According to r2SCAN meta-GGA, Sr2HgMoO6 in C2/m has an enthalpy of formation of -2.27 eV atom⁻¹.

According to r2SCAN meta-GGA, Tl2GeF6 in R3 has an enthalpy of formation of -2.41 eV atom⁻¹.

In experiments on NaTe (phase not stated), the formation enthalpy is -173.3 kJ/mol. At the r²SCAN+rVV10 level, NaTe in P6<sub>3</sub>/mmc, No. 194 shows an enthalpy of formation of -0.82 eV atom⁻¹.

According to r2SCAN meta-GGA, AuAl<sub>9</sub> in Cmcm, No. 63 has an enthalpy of formation of -0.10 eV atom⁻¹.

According to r2SCAN meta-GGA, zirconium carbosulfide in R-3m, No. 166 has an enthalpy of formation of -1.49 eV atom⁻¹.

At the r²SCAN+rVV10 level, Cs2Nb2OSe5 in P21 shows an enthalpy of formation of -1.39 eV atom⁻¹.

At the r²SCAN+rVV10 level, AgCd<sub>2</sub>AlSe<sub>4</sub> in I-42m, No. 121 shows an enthalpy of formation of -0.72 eV atom⁻¹.

According to DFT-LDA, NaYGe<sub>2</sub>N<sub>4</sub> in I-4, No. 82 has an enthalpy of formation of -0.82 eV atom⁻¹.

According to r²SCAN+rVV10, NbS<sub>2</sub>Cl<sub>2</sub> in Cmce, No. 64 has an enthalpy of formation of -1.28 eV atom⁻¹.

At the r²SCAN+rVV10 level, Ca<sub>2</sub>H<sub>2</sub>Te<sub>3</sub> in R-3m, No. 166 shows an enthalpy of formation of -0.93 eV atom⁻¹.

According to HSE06+D3, GaTaTe<sub>4</sub> in Cmc2<sub>1</sub>, No. 36 has an enthalpy of formation of -0.34 eV atom⁻¹.

At the r2SCAN meta-GGA level, CaPtGe in Pnma shows an enthalpy of formation of -0.98 eV atom⁻¹.

According to r2SCAN meta-GGA, Na<sub>2</sub>Ca<sub>3</sub>Al<sub>2</sub>F<sub>14</sub> in I2<sub>1</sub>3, No. 199 has an enthalpy of formation of -3.89 eV atom⁻¹.

In the lab, BaSi2 (Pnma) shows a formation enthalpy of -140 kJ/mol (powder, Knudsen effusion vapour pressures). According to r²SCAN+rVV10, barium disilicide in I4<sub>1</sub>/amd, No. 141 has an enthalpy of formation of -0.42 eV atom⁻¹.

According to r2SCAN meta-GGA, SrAg2Br4 in I4/mmm has an enthalpy of formation of -1.24 eV atom⁻¹.

According to GGA-PBE, TcRuSi<sub>2</sub> in Fm-3m, No. 225 has an enthalpy of formation of -0.53 eV atom⁻¹.

According to r²SCAN+rVV10, Hf2SnTe2 in R-3m has an enthalpy of formation of -0.67 eV atom⁻¹.

At the r²SCAN+rVV10 level, KBaP in Pnma, No. 62 shows an enthalpy of formation of -0.89 eV atom⁻¹.

According to r2SCAN meta-GGA, CaH2Pt in #123 has an enthalpy of formation of -0.69 eV atom⁻¹.

According to r²SCAN+rVV10, PbZn<sub>2</sub>PI<sub>3</sub> in Amm2, No. 38 has an enthalpy of formation of -0.43 eV atom⁻¹.

According to r²SCAN+D4, ZrGe2TeF6 in Amm2 has an enthalpy of formation of -2.55 eV atom⁻¹.

According to r2SCAN meta-GGA, Ac<sub>3</sub>O<sub>4</sub>Br in Cm, No. 8 has an enthalpy of formation of -3.41 eV atom⁻¹.

According to r2SCAN meta-GGA, KAgZnS<sub>2</sub> in P3m1, No. 156 has an enthalpy of formation of -0.79 eV atom⁻¹.

According to r²SCAN+rVV10, Nd<sub>4</sub>CN<sub>3</sub> in Pm-3m, No. 221 has an enthalpy of formation of -1.19 eV atom⁻¹.